Relaxed structures from a DFT study of Sb on W's site in WSe2 (P63/mmc)

They can include metastable forms and reference structures, such as a clean host or a free molecule. Learned potentials proposed many of the starting structures, and made any amorphous part.

A periodic cell (SbSe76W37, charge -3), relaxed in r2SCAN+rVV10:
114
Lattice="-11.5501 -8.5737 0 -13.2001 5.7158 0 -6.6001 0 -13.1509" pbc="T T T"
Se -16.327 -7.714 -11.598
Se -18.149 -4.562 -11.599
Se -8.438 0.841 -11.622
Se -24.719 -4.774 -11.529
Se -21.424 -4.775 -11.508
Se -14.873 -4.779 -11.505
Se -26.341 -1.935 -11.544
Se -23.073 -1.908 -11.526
Se -13.227 -1.923 -11.53
Se -9.956 -1.944 -11.542
Se -19.805 -1.84 -11.542
Se -16.497 -1.846 -11.545
Se -24.769 0.931 -11.527
Se -11.602 0.924 -11.543
Se -21.462 0.978 -11.527
Se -18.156 0.983 -11.528
Se -14.85 0.956 -11.536
Se -19.801 3.839 -11.506
Se -16.45 3.782 -11.543
Sb -18.195 -6.689 -9.861
W -14.743 -6.7 -9.862
W -26.364 -3.829 -9.863
W -23.077 -3.817 -9.864
W -13.214 -3.825 -9.863
W -19.825 -3.708 -9.863
W -16.473 -3.703 -9.863
W -24.726 -0.977 -9.863
W -11.585 -0.975 -9.864
W -8.333 -1.03 -9.864
W -21.443 -0.916 -9.863
W -18.147 -0.913 -9.864
W -14.86 -0.93 -9.864
W -23.138 1.894 -9.863
W -19.807 1.929 -9.864
W -16.481 1.904 -9.864
W -13.212 1.889 -9.864
W -10.002 1.874 -9.864
W -18.073 4.694 -9.864
Se -21.425 -4.775 -8.219
Se -14.872 -4.778 -8.22
Se -11.568 -4.785 -8.199
Se -26.34 -1.935 -8.183
Se -23.073 -1.908 -8.2
Se -13.227 -1.922 -8.197
Se -9.956 -1.943 -8.186
Se -19.804 -1.84 -8.185
Se -16.497 -1.845 -8.182
Se -11.602 0.924 -8.185
Se -21.461 0.978 -8.2
Se -18.156 0.983 -8.199
Se -14.85 0.955 -8.192
Se -19.8 3.839 -8.222
Se -16.45 3.782 -8.184
Se -13.168 3.799 -8.198
Se -16.327 -7.715 -8.128
Se -18.148 -4.562 -8.128
Se -8.44 0.84 -8.104
Se -18.149 -6.668 -4.961
Se -14.848 -6.669 -4.955
Se -23.1 -3.808 -4.953
Se -19.805 -3.81 -4.954
Se -16.499 -3.81 -4.958
Se -13.199 -3.811 -4.953
Se -9.901 -3.813 -4.95
Se -21.451 -0.954 -4.95
Se -18.152 -0.952 -4.952
Se -14.849 -0.952 -4.951
Se -11.549 -0.955 -4.955
Se -8.248 -0.956 -4.955
Se -4.949 -0.953 -4.956
Se -19.801 1.905 -4.954
Se -16.501 1.906 -4.952
Se -13.2 1.907 -4.955
Se -9.9 1.909 -4.956
Se -14.85 4.766 -4.953
Se -11.549 -6.668 -4.947
W -13.201 -7.62 -3.283
W -21.453 -4.762 -3.284
W -18.149 -4.76 -3.293
W -14.851 -4.762 -3.289
W -11.55 -4.762 -3.282
W -8.249 -4.764 -3.286
W -23.099 -1.906 -3.281
W -19.802 -1.905 -3.286
W -16.5 -1.909 -3.29
W -13.198 -1.906 -3.286
W -9.898 -1.906 -3.288
W -6.597 -1.906 -3.287
W -18.151 0.955 -3.287
W -14.848 0.955 -3.288
W -11.549 0.952 -3.292
W -8.249 0.951 -3.295
W -4.949 0.953 -3.292
W -16.5 3.812 -3.288
W -13.199 3.81 -3.288
Se -14.853 -6.667 -1.622
Se -11.55 -6.668 -1.614
Se -23.102 -3.812 -1.617
Se -19.799 -3.812 -1.622
Se -16.501 -3.811 -1.621
Se -13.202 -3.811 -1.62
Se -9.899 -3.809 -1.62
Se -6.6 -3.81 -1.62
Se -21.449 -0.952 -1.618
Se -18.148 -0.953 -1.624
Se -14.851 -0.952 -1.625
Se -11.548 -0.951 -1.622
Se -8.248 -0.951 -1.625
Se -4.948 -0.95 -1.621
Se -16.499 1.906 -1.623
Se -13.197 1.904 -1.621
Se -9.899 1.902 -1.626
Se -6.601 1.907 -1.629
Se -14.849 4.762 -1.621

A periodic cell (SbSe76W37, charge -2, atomic moments summing to 0.7 μB), relaxed in r2SCAN+rVV10:
114
Lattice="-11.5501 -8.5737 0 -13.2001 5.7158 0 -6.6001 0 -13.1509" pbc="T T T"
Se -16.321 -7.751 -11.586
Se -18.177 -4.544 -11.583
Se -24.725 -4.779 -11.527
Se -21.438 -4.775 -11.506
Se -14.873 -4.781 -11.513
Se -26.341 -1.938 -11.543
Se -23.081 -1.908 -11.528
Se -13.229 -1.928 -11.528
Se -9.964 -1.946 -11.546
Se -19.819 -1.822 -11.548
Se -16.5 -1.847 -11.544
Se -24.774 0.929 -11.528
Se -14.852 0.945 -11.537
Se -11.611 0.918 -11.547
Se -8.386 0.873 -11.533
Se -21.472 0.979 -11.528
Se -18.16 0.978 -11.528
Se -19.807 3.828 -11.505
Se -16.44 3.76 -11.549
W -14.744 -6.702 -9.863
Sb -18.028 -6.602 -9.865
W -26.369 -3.835 -9.863
W -23.084 -3.818 -9.864
W -13.219 -3.831 -9.863
W -19.846 -3.681 -9.863
W -16.473 -3.706 -9.863
W -24.73 -0.977 -9.863
W -11.588 -0.976 -9.863
W -8.341 -1.038 -9.864
W -21.453 -0.912 -9.863
W -18.155 -0.916 -9.863
W -14.861 -0.937 -9.863
W -23.146 1.895 -9.863
W -19.814 1.924 -9.863
W -16.48 1.893 -9.863
W -13.217 1.881 -9.863
W -10.014 1.869 -9.864
W -18.06 4.662 -9.864
Se -21.438 -4.775 -8.221
Se -14.873 -4.781 -8.213
Se -11.574 -4.787 -8.197
Se -26.34 -1.938 -8.183
Se -23.081 -1.909 -8.198
Se -13.229 -1.928 -8.198
Se -9.964 -1.946 -8.181
Se -19.818 -1.822 -8.179
Se -16.5 -1.847 -8.182
Se -14.852 0.945 -8.19
Se -11.61 0.919 -8.18
Se -8.385 0.874 -8.194
Se -21.472 0.979 -8.198
Se -18.16 0.978 -8.199
Se -19.807 3.828 -8.222
Se -16.44 3.76 -8.177
Se -13.174 3.795 -8.199
Se -16.322 -7.751 -8.142
Se -18.176 -4.545 -8.145
Se -18.148 -6.668 -4.961
Se -14.847 -6.668 -4.952
Se -23.1 -3.808 -4.952
Se -19.803 -3.809 -4.955
Se -16.497 -3.81 -4.955
Se -13.199 -3.811 -4.951
Se -18.15 -0.952 -4.952
Se -14.848 -0.952 -4.951
Se -11.55 -0.954 -4.953
Se -8.25 -0.954 -4.958
Se -4.949 -0.954 -4.954
Se -19.8 1.905 -4.954
Se -16.5 1.906 -4.951
Se -13.2 1.908 -4.952
Se -9.9 1.907 -4.958
Se -11.549 -6.668 -4.946
Se -9.901 -3.812 -4.95
Se -21.452 -0.952 -4.95
Se -14.849 4.766 -4.95
W -13.2 -7.62 -3.282
W -21.451 -4.763 -3.288
W -18.149 -4.761 -3.293
W -14.85 -4.763 -3.287
W -11.55 -4.762 -3.282
W -8.249 -4.763 -3.287
W -23.099 -1.905 -3.282
W -19.8 -1.905 -3.287
W -16.499 -1.906 -3.289
W -13.199 -1.906 -3.286
W -9.899 -1.905 -3.289
W -6.599 -1.905 -3.289
W -18.15 0.954 -3.288
W -14.849 0.954 -3.287
W -11.549 0.953 -3.291
W -8.249 0.952 -3.296
W -4.948 0.953 -3.291
W -16.499 3.812 -3.287
W -13.199 3.811 -3.286
Se -14.852 -6.668 -1.62
Se -11.549 -6.668 -1.614
Se -23.099 -3.813 -1.62
Se -19.799 -3.811 -1.625
Se -16.501 -3.811 -1.623
Se -13.202 -3.809 -1.619
Se -9.898 -3.808 -1.621
Se -6.6 -3.809 -1.622
Se -21.448 -0.951 -1.62
Se -18.149 -0.952 -1.624
Se -14.85 -0.952 -1.624
Se -11.548 -0.951 -1.624
Se -8.248 -0.95 -1.627
Se -4.95 -0.951 -1.624
Se -16.499 1.906 -1.623
Se -13.198 1.905 -1.622
Se -9.898 1.903 -1.628
Se -6.6 1.906 -1.63
Se -14.85 4.763 -1.618

A periodic cell (SbSe76W37, atomic moments summing to 0.9 μB), relaxed in r2SCAN+rVV10:
114
Lattice="-11.5501 -8.5737 0 -13.2001 5.7158 0 -6.6001 0 -13.1509" pbc="T T T"
Se -16.34 -7.771 -11.551
Se -18.187 -4.509 -11.567
Se -9.968 -1.949 -11.558
Se -19.82 -1.78 -11.558
Se -11.605 0.918 -11.565
Se -16.409 3.745 -11.557
Se -24.71 -4.77 -11.527
Se -21.416 -4.774 -11.494
Se -14.852 -4.767 -11.53
Se -26.346 -1.929 -11.541
Se -23.081 -1.9 -11.532
Se -13.214 -1.923 -11.527
Se -16.489 -1.84 -11.543
Se -24.766 0.932 -11.532
Se -14.83 0.944 -11.538
Se -8.344 0.883 -11.483
Se -21.467 0.991 -11.53
Se -18.142 0.987 -11.529
Se -19.8 3.833 -11.496
W -14.746 -6.67 -9.863
Sb -17.928 -6.507 -9.864
W -26.363 -3.835 -9.863
W -23.076 -3.802 -9.863
W -13.208 -3.828 -9.863
W -16.442 -3.709 -9.863
W -19.827 -3.618 -9.863
W -24.729 -0.969 -9.863
W -11.572 -0.964 -9.863
W -8.364 -1.04 -9.863
W -21.457 -0.9 -9.863
W -18.153 -0.905 -9.863
W -14.847 -0.937 -9.863
W -10.026 1.843 -9.863
W -23.139 1.901 -9.863
W -19.803 1.924 -9.863
W -16.458 1.889 -9.863
W -13.194 1.889 -9.863
W -18.017 4.65 -9.863
Se -16.341 -7.771 -8.175
Se -21.416 -4.774 -8.232
Se -14.852 -4.768 -8.195
Se -11.565 -4.784 -8.194
Se -18.187 -4.509 -8.159
Se -26.346 -1.929 -8.184
Se -23.081 -1.9 -8.193
Se -13.214 -1.923 -8.199
Se -9.968 -1.949 -8.168
Se -19.82 -1.78 -8.168
Se -16.489 -1.84 -8.183
Se -14.83 0.944 -8.187
Se -11.605 0.918 -8.161
Se -8.344 0.883 -8.243
Se -21.467 0.991 -8.196
Se -18.143 0.987 -8.197
Se -16.409 3.745 -8.168
Se -19.8 3.833 -8.23
Se -13.16 3.804 -8.198
Se -18.148 -6.668 -4.96
Se -19.801 -3.807 -4.953
Se -16.496 -3.81 -4.952
Se -18.149 -0.952 -4.951
Se -14.848 -0.952 -4.95
Se -11.551 -0.953 -4.951
Se -8.251 -0.954 -4.958
Se -4.947 -0.955 -4.954
Se -19.801 1.904 -4.953
Se -16.499 1.905 -4.95
Se -9.901 1.906 -4.957
Se -14.846 -6.669 -4.95
Se -11.549 -6.668 -4.944
Se -23.1 -3.809 -4.949
Se -13.198 -3.811 -4.948
Se -9.901 -3.813 -4.949
Se -21.453 -0.952 -4.948
Se -13.201 1.908 -4.949
Se -14.848 4.765 -4.947
W -13.2 -7.621 -3.281
W -21.449 -4.764 -3.289
W -18.149 -4.763 -3.293
W -14.849 -4.764 -3.286
W -11.549 -4.763 -3.281
W -8.249 -4.763 -3.286
W -23.099 -1.906 -3.281
W -19.8 -1.904 -3.287
W -16.499 -1.905 -3.288
W -13.2 -1.905 -3.286
W -9.899 -1.905 -3.289
W -6.6 -1.905 -3.292
W -18.15 0.953 -3.288
W -14.85 0.953 -3.286
W -11.55 0.953 -3.289
W -8.25 0.952 -3.296
W -4.949 0.953 -3.291
W -16.499 3.81 -3.286
W -13.2 3.811 -3.284
Se -14.852 -6.669 -1.621
Se -11.55 -6.668 -1.615
Se -23.097 -3.814 -1.621
Se -19.798 -3.812 -1.627
Se -16.501 -3.812 -1.624
Se -13.202 -3.808 -1.621
Se -9.897 -3.808 -1.622
Se -6.599 -3.808 -1.624
Se -21.448 -0.952 -1.621
Se -18.149 -0.952 -1.624
Se -14.851 -0.952 -1.624
Se -11.548 -0.951 -1.625
Se -8.248 -0.95 -1.629
Se -4.952 -0.952 -1.627
Se -16.5 1.905 -1.624
Se -13.199 1.905 -1.622
Se -9.897 1.903 -1.628
Se -6.601 1.905 -1.631
Se -14.851 4.762 -1.618

A periodic cell (SbSe36W17, charge +1), relaxed in HSE06:
54
Lattice="9.9001 0 0 4.95 8.5737 0 0 0 13.1509" pbc="T T T"
Se 8.294 6.698 1.523
Se 1.783 0.8 1.6
Se 4.931 0.936 1.588
Se 3.309 3.82 1.639
Se 6.616 3.796 1.646
Se 9.833 4.006 1.603
Se 4.942 6.69 1.645
Se 11.519 6.666 1.589
Se 8.166 0.902 1.674
W 3.375 1.907 3.285
W 6.483 1.871 3.285
Sb 10.151 2.053 3.286
W 4.975 4.777 3.285
W 11.586 4.828 3.285
W 8.172 4.945 3.285
W 6.716 7.462 3.284
W 13.11 7.535 3.283
W 9.869 7.608 3.285
Se 8.166 0.901 4.895
Se 3.309 3.82 4.931
Se 6.616 3.795 4.923
Se 4.942 6.689 4.923
Se 1.785 0.798 4.969
Se 4.931 0.935 4.981
Se 9.833 4.006 4.969
Se 8.294 6.698 5.046
Se 11.521 6.666 4.979
Se 3.294 1.902 8.21
Se 6.596 1.9 8.209
Se 9.894 1.901 8.208
Se 4.945 4.759 8.21
Se 8.244 4.758 8.212
Se 11.545 4.758 8.21
Se 6.592 7.618 8.213
Se 9.896 7.619 8.214
Se 13.194 7.619 8.209
W 1.649 0.956 9.86
W 4.951 0.958 9.859
W 8.25 0.955 9.859
W 3.3 3.812 9.859
W 6.599 3.811 9.859
W 9.901 3.811 9.859
W 4.948 6.67 9.859
W 8.25 6.67 9.859
W 11.553 6.669 9.859
Se 3.293 1.903 11.509
Se 6.596 1.901 11.51
Se 9.894 1.902 11.51
Se 4.944 4.76 11.509
Se 8.243 4.758 11.505
Se 11.545 4.759 11.508
Se 6.593 7.619 11.506
Se 9.897 7.619 11.504
Se 13.194 7.619 11.51

A periodic cell (SbSe36W17, net moment 1 μB), relaxed in HSE06:
54
Lattice="9.9001 0 0 4.95 8.5737 0 0 0 13.1509" pbc="T T T"
Se 1.784 0.806 1.59
Se 4.941 0.938 1.582
Se 3.287 3.807 1.636
Se 9.838 4.004 1.593
Se 8.288 6.696 1.574
Se 11.528 6.675 1.587
Se 8.187 0.916 1.687
Se 6.602 3.808 1.652
Se 4.945 6.67 1.652
W 3.375 1.892 3.284
W 6.488 1.874 3.285
Sb 10.146 2.049 3.285
W 4.944 4.757 3.285
W 11.572 4.834 3.285
W 8.203 4.891 3.285
W 6.683 7.515 3.284
W 13.12 7.54 3.285
W 9.891 7.621 3.285
Se 8.187 0.915 4.882
Se 3.287 3.807 4.933
Se 6.602 3.807 4.916
Se 4.946 6.669 4.918
Se 1.785 0.804 4.978
Se 4.941 0.937 4.987
Se 9.839 4.002 4.977
Se 8.288 6.696 4.995
Se 11.529 6.675 4.982
Se 3.294 1.902 8.21
Se 6.596 1.9 8.207
Se 9.894 1.902 8.208
Se 4.945 4.759 8.208
Se 8.244 4.759 8.211
Se 11.545 4.759 8.209
Se 6.593 7.617 8.212
Se 9.896 7.619 8.212
Se 13.195 7.62 8.207
W 1.649 0.955 9.859
W 4.951 0.957 9.86
W 8.251 0.955 9.859
W 3.3 3.812 9.859
W 6.599 3.81 9.859
W 9.9 3.812 9.859
W 4.948 6.67 9.859
W 8.25 6.67 9.859
W 11.553 6.67 9.859
Se 3.294 1.902 11.509
Se 6.596 1.901 11.512
Se 9.894 1.902 11.511
Se 4.944 4.759 11.51
Se 8.243 4.759 11.507
Se 11.545 4.76 11.508
Se 6.593 7.618 11.508
Se 9.896 7.618 11.507
Se 13.194 7.62 11.511

A periodic cell (SbSe36W17, charge -2, net moment 1 μB), relaxed in HSE06:
54
Lattice="9.9001 0 0 4.95 8.5737 0 0 0 13.1509" pbc="T T T"
Se 1.816 0.84 1.565
Se 4.975 0.949 1.576
Se 8.169 0.905 1.635
Se 9.887 4.018 1.568
Se 8.291 6.698 1.623
Se 11.557 6.701 1.588
Se 3.284 3.804 1.652
Se 6.615 3.826 1.656
Se 4.968 6.666 1.656
W 3.403 1.87 3.287
W 6.511 1.895 3.286
Sb 10.06 1.999 3.287
W 4.943 4.754 3.287
W 8.245 4.85 3.287
W 11.566 4.863 3.288
W 6.665 7.568 3.288
W 9.929 7.646 3.287
W 13.157 7.551 3.289
Se 8.17 0.904 4.939
Se 3.284 3.804 4.923
Se 6.616 3.825 4.916
Se 4.969 6.665 4.921
Se 1.819 0.839 5.008
Se 4.976 0.948 4.998
Se 9.886 4.013 5.007
Se 8.292 6.697 4.952
Se 11.557 6.699 4.987
Se 3.316 1.914 8.21
Se 6.617 1.913 8.209
Se 9.915 1.915 8.208
Se 4.965 4.772 8.207
Se 8.264 4.772 8.211
Se 11.565 4.772 8.21
Se 6.613 7.628 8.211
Se 9.915 7.632 8.211
Se 13.216 7.633 8.207
W 1.67 0.966 9.862
W 4.972 0.968 9.864
W 8.272 0.967 9.863
W 3.321 3.824 9.863
W 6.618 3.823 9.862
W 9.92 3.825 9.864
W 4.968 6.68 9.863
W 8.269 6.682 9.863
W 11.573 6.683 9.862
Se 3.314 1.914 11.516
Se 6.618 1.913 11.519
Se 9.916 1.914 11.517
Se 4.965 4.771 11.519
Se 8.262 4.772 11.514
Se 11.567 4.773 11.515
Se 6.614 7.63 11.515
Se 9.916 7.629 11.514
Se 13.215 7.632 11.517

A periodic cell (SbSe36W17, charge -3), relaxed in HSE06:
54
Lattice="9.9001 0 0 4.95 8.5737 0 0 0 13.1509" pbc="T T T"
Se 8.092 0.86 1.52
Se 1.813 0.875 1.56
Se 4.975 0.949 1.58
Se 9.916 3.998 1.564
Se 8.281 6.691 1.633
Se 11.558 6.701 1.594
Se 3.29 3.807 1.654
Se 6.623 3.824 1.655
Se 4.971 6.676 1.658
W 3.404 1.873 3.286
W 6.519 1.894 3.284
Sb 9.869 1.886 3.291
W 4.946 4.756 3.287
W 8.262 4.827 3.286
W 11.569 4.862 3.286
W 6.656 7.594 3.288
W 9.929 7.646 3.287
W 13.159 7.56 3.289
Se 3.29 3.807 4.92
Se 6.624 3.823 4.914
Se 4.972 6.674 4.92
Se 8.281 6.69 4.941
Se 1.819 0.872 5.014
Se 4.978 0.947 4.992
Se 9.915 3.994 5.011
Se 11.557 6.697 4.981
Se 8.092 0.859 5.054
Se 3.314 1.913 8.208
Se 6.614 1.911 8.207
Se 9.913 1.915 8.206
Se 4.963 4.772 8.203
Se 8.262 4.77 8.208
Se 11.562 4.77 8.207
Se 6.609 7.625 8.207
Se 9.912 7.631 8.209
Se 13.215 7.631 8.206
W 1.668 0.964 9.861
W 4.969 0.968 9.865
W 8.27 0.966 9.862
W 3.32 3.823 9.863
W 6.614 3.822 9.861
W 9.918 3.824 9.865
W 4.966 6.677 9.865
W 8.265 6.679 9.863
W 11.572 6.68 9.86
Se 3.311 1.911 11.519
Se 6.617 1.912 11.52
Se 9.915 1.912 11.519
Se 4.965 4.769 11.523
Se 8.258 4.769 11.517
Se 11.565 4.772 11.517
Se 6.612 7.629 11.518
Se 9.914 7.627 11.516
Se 13.213 7.63 11.518

A periodic cell (SbSe36W17, charge +1, net moment 2 μB), relaxed in HSE06:
54
Lattice="9.9001 0 0 4.95 8.5737 0 0 0 13.1509" pbc="T T T"
Se 1.774 0.841 1.635
Se 4.96 0.911 1.557
Se 8.137 0.87 1.647
Se 9.881 3.961 1.633
Se 4.951 6.648 1.649
Se 8.287 6.681 1.568
Se 11.529 6.684 1.56
Se 3.27 3.78 1.663
Se 6.602 3.798 1.652
W 3.429 1.832 3.288
W 6.469 1.86 3.288
Sb 9.932 1.919 3.288
W 4.936 4.736 3.288
W 8.202 4.876 3.288
W 11.565 4.891 3.287
W 6.678 7.499 3.288
W 13.115 7.505 3.288
W 9.909 7.616 3.288
Se 1.775 0.84 4.941
Se 8.137 0.869 4.929
Se 3.27 3.78 4.912
Se 6.602 3.797 4.923
Se 9.881 3.96 4.942
Se 4.951 6.647 4.926
Se 4.961 0.91 5.019
Se 8.287 6.679 5.007
Se 11.529 6.682 5.015
Se 3.297 1.888 8.214
Se 6.599 1.889 8.214
Se 9.898 1.889 8.213
Se 4.946 4.745 8.213
Se 8.247 4.746 8.215
Se 11.547 4.746 8.213
Se 6.596 7.605 8.216
Se 9.898 7.606 8.218
Se 13.198 7.606 8.214
W 1.653 0.942 9.864
W 4.954 0.944 9.864
W 8.254 0.943 9.863
W 3.302 3.799 9.863
W 6.602 3.8 9.863
W 9.903 3.8 9.863
W 4.952 6.656 9.863
W 8.252 6.657 9.863
W 11.555 6.657 9.863
Se 3.296 1.889 11.513
Se 6.599 1.889 11.513
Se 9.897 1.89 11.514
Se 4.945 4.746 11.513
Se 8.246 4.746 11.511
Se 11.547 4.747 11.512
Se 6.596 7.606 11.512
Se 9.899 7.605 11.508
Se 13.198 7.606 11.512

A periodic cell (SbSe36W17, charge -1, net moment 2 μB), relaxed in HSE06:
54
Lattice="9.9001 0 0 4.95 8.5737 0 0 0 13.1509" pbc="T T T"
Se 1.798 0.824 1.559
Se 4.943 0.94 1.589
Se 8.138 0.887 1.626
Se 3.289 3.808 1.641
Se 9.863 4.007 1.563
Se 8.283 6.692 1.588
Se 11.53 6.676 1.594
Se 6.61 3.808 1.653
Se 4.949 6.678 1.655
W 3.369 1.891 3.285
W 6.494 1.881 3.284
Sb 10.081 2.012 3.285
W 4.946 4.759 3.285
W 11.567 4.829 3.285
W 8.224 4.875 3.285
W 6.681 7.541 3.285
W 13.124 7.544 3.286
W 9.897 7.625 3.285
Se 8.138 0.886 4.944
Se 3.289 3.808 4.929
Se 6.61 3.807 4.915
Se 4.949 6.677 4.916
Se 1.8 0.823 5.011
Se 4.944 0.939 4.98
Se 9.862 4.005 5.008
Se 8.283 6.691 4.982
Se 11.531 6.675 4.976
Se 3.296 1.904 8.208
Se 6.597 1.902 8.206
Se 9.896 1.903 8.205
Se 4.946 4.761 8.205
Se 8.245 4.76 8.209
Se 11.547 4.76 8.207
Se 6.593 7.617 8.209
Se 9.896 7.621 8.21
Se 13.197 7.621 8.206
W 1.65 0.955 9.859
W 4.952 0.957 9.86
W 8.252 0.955 9.859
W 3.302 3.813 9.859
W 6.599 3.811 9.858
W 9.901 3.812 9.859
W 4.949 6.669 9.859
W 8.25 6.67 9.859
W 11.553 6.67 9.858
Se 3.295 1.903 11.511
Se 6.598 1.902 11.513
Se 9.896 1.903 11.513
Se 4.947 4.76 11.513
Se 8.244 4.76 11.508
Se 11.547 4.761 11.509
Se 6.595 7.618 11.509
Se 9.898 7.618 11.508
Se 13.196 7.62 11.512

A periodic cell (SbSe36W17, charge -1), relaxed in HSE06:
54
Lattice="9.9001 0 0 4.95 8.5737 0 0 0 13.1509" pbc="T T T"
Se 1.785 0.814 1.591
Se 4.951 0.94 1.571
Se 3.268 3.796 1.638
Se 9.848 4.006 1.59
Se 8.282 6.692 1.604
Se 11.535 6.684 1.58
Se 8.2 0.923 1.693
Se 6.593 3.817 1.655
Se 4.948 6.654 1.653
W 3.383 1.872 3.284
W 6.494 1.876 3.284
Sb 10.117 2.037 3.284
W 4.925 4.745 3.285
W 11.556 4.849 3.285
W 8.216 4.86 3.285
W 6.66 7.539 3.284
W 13.13 7.547 3.285
W 9.903 7.63 3.285
Se 8.201 0.921 4.876
Se 3.268 3.796 4.931
Se 6.593 3.816 4.914
Se 4.949 6.654 4.917
Se 1.787 0.812 4.976
Se 4.951 0.939 4.998
Se 9.848 4.003 4.98
Se 8.282 6.692 4.965
Se 11.536 6.684 4.99
Se 3.296 1.902 8.208
Se 6.597 1.901 8.205
Se 9.895 1.902 8.206
Se 4.945 4.76 8.206
Se 8.244 4.76 8.208
Se 11.545 4.76 8.207
Se 6.594 7.617 8.209
Se 9.896 7.62 8.209
Se 13.196 7.62 8.204
W 1.65 0.954 9.859
W 4.952 0.956 9.86
W 8.251 0.954 9.859
W 3.3 3.812 9.859
W 6.599 3.81 9.859
W 9.9 3.812 9.86
W 4.948 6.669 9.859
W 8.25 6.67 9.859
W 11.553 6.671 9.859
Se 3.294 1.902 11.512
Se 6.598 1.901 11.515
Se 9.895 1.902 11.513
Se 4.945 4.76 11.513
Se 8.243 4.76 11.51
Se 11.546 4.761 11.511
Se 6.594 7.618 11.511
Se 9.897 7.619 11.51
Se 13.195 7.62 11.514

A periodic cell (SbSe36W17, net moment 3 μB), relaxed in HSE06:
54
Lattice="9.9001 0 0 4.95 8.5737 0 0 0 13.1509" pbc="T T T"
Se 1.799 0.854 1.593
Se 4.963 0.93 1.565
Se 8.111 0.871 1.593
Se 9.891 3.998 1.592
Se 8.284 6.694 1.578
Se 11.534 6.7 1.569
Se 3.274 3.799 1.66
Se 6.611 3.813 1.653
Se 4.955 6.672 1.651
W 3.418 1.854 3.285
W 6.485 1.877 3.284
Sb 9.922 1.927 3.284
W 4.941 4.755 3.285
W 8.218 4.88 3.285
W 11.564 4.893 3.284
W 6.677 7.534 3.284
W 13.124 7.534 3.285
W 9.912 7.635 3.285
Se 3.274 3.799 4.909
Se 6.612 3.812 4.916
Se 4.956 6.671 4.919
Se 1.8 0.854 4.975
Se 4.964 0.929 5.004
Se 8.112 0.871 4.976
Se 9.891 3.996 4.977
Se 8.285 6.693 4.991
Se 11.534 6.698 5
Se 3.299 1.904 8.21
Se 6.6 1.905 8.21
Se 9.899 1.904 8.207
Se 4.948 4.762 8.207
Se 8.248 4.761 8.21
Se 11.549 4.761 8.209
Se 6.597 7.619 8.211
Se 9.899 7.622 8.213
Se 13.2 7.621 8.21
W 1.653 0.957 9.859
W 4.955 0.959 9.86
W 8.256 0.958 9.859
W 3.305 3.815 9.859
W 6.602 3.815 9.859
W 9.904 3.814 9.859
W 4.954 6.67 9.86
W 8.253 6.672 9.859
W 11.556 6.672 9.859
Se 3.298 1.904 11.51
Se 6.601 1.905 11.51
Se 9.899 1.904 11.511
Se 4.948 4.761 11.512
Se 8.247 4.761 11.508
Se 11.55 4.762 11.508
Se 6.597 7.62 11.509
Se 9.9 7.619 11.506
Se 13.2 7.62 11.509

A periodic cell (SbSe36W17, net moment 1 μB), relaxed in HSE06 with forces of up to 0.22 eV/Å left:
54
Lattice="9.9001 0 0 4.95 8.5737 0 0 0 13.1509" pbc="T T T"
Se 1.77 0.844 1.612
Se 4.941 0.94 1.586
Se 3.303 3.82 1.631
Se 6.603 3.82 1.643
Se 9.864 3.963 1.614
Se 8.291 6.688 1.567
Se 11.522 6.67 1.582
Se 8.163 0.898 1.662
Se 4.955 6.679 1.651
W 3.381 1.918 3.284
W 6.485 1.896 3.284
Sb 10.013 1.979 3.285
W 4.954 4.766 3.284
W 11.591 4.833 3.284
W 8.206 4.883 3.284
W 6.701 7.524 3.284
W 13.114 7.525 3.284
W 9.885 7.61 3.284
Se 8.163 0.896 4.907
Se 3.303 3.82 4.937
Se 6.603 3.819 4.925
Se 4.956 6.678 4.918
Se 1.772 0.843 4.956
Se 4.941 0.939 4.982
Se 9.864 3.962 4.955
Se 8.291 6.689 5.001
Se 11.523 6.669 4.987
Se 3.296 1.903 8.209
Se 6.599 1.902 8.208
Se 9.897 1.903 8.207
Se 4.947 4.761 8.209
Se 8.248 4.76 8.21
Se 11.547 4.76 8.209
Se 6.596 7.62 8.21
Se 9.899 7.621 8.213
Se 13.197 7.621 8.208
W 1.651 0.956 9.86
W 4.953 0.959 9.86
W 8.252 0.956 9.86
W 3.301 3.813 9.86
W 6.602 3.812 9.86
W 9.902 3.812 9.86
W 4.951 6.672 9.86
W 8.252 6.671 9.86
W 11.555 6.67 9.86
Se 3.296 1.903 11.511
Se 6.599 1.902 11.512
Se 9.897 1.903 11.512
Se 4.947 4.761 11.51
Se 8.247 4.76 11.509
Se 11.547 4.76 11.51
Se 6.596 7.621 11.51
Se 9.899 7.62 11.507
Se 13.197 7.621 11.512

A periodic cell (SbSe36W17, charge +1), relaxed in DD-RSH-CAM:
54
Lattice="9.9001 0 0 4.95 8.5737 0 0 0 13.1509" pbc="T T T"
Se 8.294 6.699 1.52
Se 1.784 0.799 1.592
Se 4.932 0.937 1.584
Se 3.308 3.819 1.635
Se 6.615 3.797 1.64
Se 9.833 4.008 1.595
Se 4.942 6.689 1.639
Se 11.521 6.667 1.586
Se 8.165 0.901 1.664
W 3.375 1.905 3.285
W 6.486 1.873 3.285
Sb 10.147 2.05 3.286
W 4.975 4.778 3.285
W 11.584 4.829 3.285
W 8.171 4.943 3.285
W 6.714 7.462 3.284
W 13.113 7.537 3.283
W 9.87 7.609 3.285
Se 8.165 0.901 4.905
Se 3.309 3.819 4.934
Se 6.616 3.796 4.93
Se 4.943 6.689 4.93
Se 1.786 0.797 4.977
Se 4.932 0.936 4.985
Se 9.833 4.007 4.976
Se 8.294 6.699 5.049
Se 11.523 6.667 4.983
Se 3.294 1.902 8.207
Se 6.595 1.9 8.204
Se 9.894 1.901 8.204
Se 4.944 4.759 8.205
Se 8.244 4.757 8.208
Se 11.545 4.758 8.206
Se 6.592 7.618 8.21
Se 9.896 7.619 8.211
Se 13.194 7.619 8.205
W 1.649 0.956 9.86
W 4.951 0.958 9.859
W 8.251 0.955 9.859
W 3.3 3.812 9.859
W 6.599 3.811 9.859
W 9.901 3.811 9.859
W 4.948 6.67 9.859
W 8.25 6.67 9.859
W 11.553 6.669 9.859
Se 3.293 1.903 11.513
Se 6.596 1.9 11.514
Se 9.893 1.901 11.514
Se 4.944 4.76 11.513
Se 8.243 4.758 11.509
Se 11.545 4.759 11.512
Se 6.592 7.619 11.51
Se 9.896 7.618 11.508
Se 13.193 7.619 11.514
